DFT results

Ga2Se2Te [I4_1md], biaxial ε∥ = -1.5%, (110) plane / DFT (PBEsol) / strain energy per atom: 1.842 meV atom⁻¹ / mean in-plane stress σ∥ (positive = tensile): -0.610 GPa
ordered SrMg0.5Zn0.5 [P4/mmm], [100]–[001] shear strain: +3.38% / DFT (r2SCAN) (remark: without LO-TO splitting) / highest phonon wavenumber at q = 0 (without LO–TO splitting): 171 cm-1
SrOs2O6 [P-31m] / DFT (PBEsol) / Hill shear modulus: 35.59 GPa / Young's modulus E in the Hill approximation: 95.43 GPa / C11: 208.8 GPa / C12: 139.7 GPa / C13: 63.84 GPa / C33: 88.84 GPa
Hf3SeS [Cmcm] / rev-vdW-DF2 (remark: doubtful: it includes the strain energy of another functional's geometry) / enthalpy of formation: -1.11 eV/atom
Zn3SeTe2 [Cc] / SevenNet-0+D3(BJ) (machine-learned potential) / Hill shear modulus: 15.18 GPa / Young's modulus E in the Hill approximation: 41.67 GPa / Hill-averaged Poisson ratio: 0.372 / polycrystalline longitudinal sound velocity: 3.659 km/s / vt (polycrystal): 1.649 km/s / Debye temperature (elastic): 186.2 K
Ge2N2O [Cmc2_1], under uniaxial strain of +1% in the [010] direction / DFT (r2SCAN) / min. optical phonon freq. at Γ (imag. as negative): 143.9 cm-1 / average ε∞: 3.829 / directionally averaged long-wavelength refractive index: 1.957 [experiment: Ge2N2O (phase not stated): refractive index 1.8 (film, GeO2 layer nitrided by long ammonia anneal)]
SnSSe [I2_12_12_1] / DFT (PBEsol) / Hill shear modulus: 7.31 GPa / Young's modulus E in the Hill approximation: 18.57 GPa / Hill-averaged Poisson ratio: 0.269 / polycrystalline longitudinal sound velocity: 2.297 km/s / vt (polycrystal): 1.291 km/s
Ba3Sb2O8 [R-3m], +2.4% (0001) biaxial strain, out-of-plane dimension fixed / AK13 / computed bandgap: 4.17 eV
ZrNbRu [I4mm] / DFT (r2SCAN) (remark: without LO-TO splitting) / highest phonon wavenumber at q = 0 (without LO–TO splitting): 262 cm-1
CsRbCdBe2O4 [Cm] / DFT (r2SCAN) (remark: without LO-TO splitting) / highest phonon wavenumber at q = 0 (without LO–TO splitting): 870 cm-1
Sr8IrRu3 [Pm-3m] / DFT (r2SCAN) / enthalpy of formation: 0.39 eV/atom
CGe2Si5 [R3m] / optPBE-vdW / electronic DOS in a window of about ±0.2 eV centered on the Fermi energy: 0.065 states/eV per atom
hcp Cd [P63/mmc], at 1.5 GPa / optB86b-vdW / V/N: 21.2 Å³ per atom [experiment: Cd (P63/mmc) at ambient pressure: volume 21.59 Å³/atom (diffraction)]
Hf2Pd3PtAu2 [C222] / DFT (r2SCAN) / enthalpy of formation: -0.82 eV/atom
Rb2ZnF6 [Fm-3m] / HISS (remark: doubtful: the run may have ended in a false, metastable or unconverged electronic or spin state; without LO-TO splitting) / highest phonon wavenumber at q = 0 (without LO–TO splitting): 487 cm-1
NbVMo2 [Imm2] / DFT (r2SCAN) / λ: 0.303 / mean free path of electrons at 300 K: 11.27 nm
La2SbO2 [I4/mmm] / DFT (r2SCAN) / min. optical phonon freq. at Γ (imag. as negative): 71.01 cm-1
wurtzite AlAs [P6_3mc] / PET-OMAD-S (machine-learned potential) / C44: 29.52 GPa / maximum zone-centre vibrational frequency of the computational cell: 355.1 cm-1 / Hill-averaged Poisson ratio: 0.285 / polycrystalline longitudinal sound velocity: 5.636 km/s / vt (polycrystal): 3.091 km/s / Debye temperature (elastic): 361.3 K [experiment: AlAs (F-43m): Poisson's ratio 0.27, longitudinal speed of sound 5.7 km/s (approximate, derived from GaAs/AlAs superlattice line frequencies with elastic model, along growth axis, Raman folded acoustic phonons); AlAs (sphalerite, F-43m): Debye temperature 400 K]
YTiMoIr2 [I-4m2] / DFT (PBEsol) / V/N: 18.8 Å³ per atom
ScZn2Si [P4/mmm] / TPSS / V/N: 15.4 Å³ per atom
Sn2TeSe2S4 [C2] / r2SCAN+D3(BJ) / V/N: 24.9 Å³ per atom
Ag2LiAsSe4 [I-4] / DFT (LDA) / computed bandgap: 0.28 eV
CaSc2Au3 [P4/mmm] / hybrid DFT (HSE06) / bulk modulus B: 84 GPa
ordered Ge0.5Si0.5O2 [Cmmm] / revPBE0 / computed bandgap: 6.06 eV
Hf3NbRh2 [P4/mmm] / DFT (PBEsol) / computed bandgap: 0.00 eV
MgRh2NiC [P4/mmm], biaxial ε∥ = -1.6%, (110) plane / HISS / V/N: 11.8 Å³ per atom
NiPtF6 [R-3], -0.75% biaxial strain in the (10-10) plane / SevenNet-0 (machine-learned potential) / strain energy per atom: 0.331 meV atom⁻¹ / mean in-plane stress σ∥ (positive = tensile): -0.544 GPa
Rb2KTeH [P4/mmm], under uniaxial strain of +2% in the [100] direction / DFT (PBEsol) / min. optical phonon freq. at Γ (imag. as negative): 35.74 cm-1 / average ε∞: 4.008 / directionally averaged long-wavelength refractive index: 2.002
HfNi3 [Pm-3m], using the HfIr3 cell parameters / revTPSS / average Fermi velocity: 1.610 10⁵ m/s / maximum local spin moment: 0.000 μ_B
NbZrN [P4/nmm] / DFT (PBEsol) / electronic DOS in a window of about ±0.2 eV centered on the Fermi energy: 0.687 states/eV per atom / Hill shear modulus: 74.34 GPa / Young's modulus E in the Hill approximation: 198.5 GPa / C11: 326.8 GPa / C12: 166.2 GPa / C13: 135.8 GPa
ordered Si0.5Ge0.5SSe [P-3m1] / vdW-DF2 / computed bandgap: 0.00 eV
Zn3CoN [P4/mmm], under uniaxial strain of +2% in the [001] direction / DFT (r2SCAN) (remark: without LO-TO splitting) / highest phonon wavenumber at q = 0 (without LO–TO splitting): 654 cm-1